Within G0W0 from r2SCAN (with r2SCAN's spin-orbit coupling added), hexagonal sodium antimonide is found to have a calculated least direct gap by G0W0 with spin-orbit coupling of 1.33 eV and a calculated excess of the least direct gap over the band gap by G0W0 with spin-orbit coupling of 0.00 eV. Within r2SCAN, cubic RuRhAl2 (Fm-3m) is found to have a net moment of 0.0 μB per atom. orthorhombic BaHfTe3 (Pnma) (temperature: 300) was studied in Boltzmann equation in PET-MAD, on a structure that the potential relaxed and DFT didn't, where its mean lattice thermal conductivity at 300 K by the Boltzmann equation in a learned potential equals 0.99 W/(m K), its lattice thermal conductivity in its best direction at 300 K by the Boltzmann equation in a learned potential equals 1.14 W/(m K), its lattice thermal conductivity in its worst direction at 300 K by the Boltzmann equation in a learned potential equals 0.81 W/(m K), its ratio of the best direction's lattice thermal conductivity to the worst's at 300 K by the Boltzmann equation in a learned potential equals 1.40, its mean lattice thermal conductivity with one isotope of each element at 300 K by the Boltzmann equation in a learned potential equals 1.00 W/(m K) and its mean width of the phonons, as a share of their frequency, at 300 K by the Boltzmann equation in a learned potential equals 3.4 %. Within r2SCAN, of the electrons alone, at long wavelengths, rhombohedral lithium hexafluoroaluminate (Li3AlF6) (R-3) is found to have a refractive index of 1.387 and a birefringence of 0.016. In experiments on Li3AlF6 (Pna21), the refractive index is 1.3714. orthorhombic BaPbSn2O6 (Imm2) (temperature: 300, carriers: electrons, doping: 19) was studied in r2SCAN, where its polar phonon's effective energy equals 40 meV and its longitudinal modulus, as AMSET was given it equals 259 GPa. Within r2SCAN+rVV10, BaSn2 (P-3m1) is found to have a density of 5.89 g/cm³, an energy above competing phases of -39 meV/atom, a cohesive energy of 3.78 eV/atom and a states at Fermi level of 0.05 per eV per atom. hexagonal Cr2CN (P-6m2) was studied in PBEsol, where its resistivity at 300 K equals 7 μΩ cm. Within r2SCAN, orthorhombic gallium phosphate (GaPO4) (Pnma) is found to have a calculated band gap of 4.9 eV. As measured, GaPO4 (P3121) has a band gap of 7.1 eV.